{"compound": "B2 NiAl", "space_group": "Pm-3m", "system": "(110) surface, 12.3 Å film", "expt.": "work function = 4.81 eV (CsCl structure (B2), (110) face, photoemission low-energy cutoff)", "method": "LDA", "vacuum work function [eV]": 4.8}
{"compound": "Ti2NbN3", "space_group": "Immm", "system": "(001) surface, 9.1 Å film", "method": "r²SCAN", "vacuum work function [eV]": 3.4}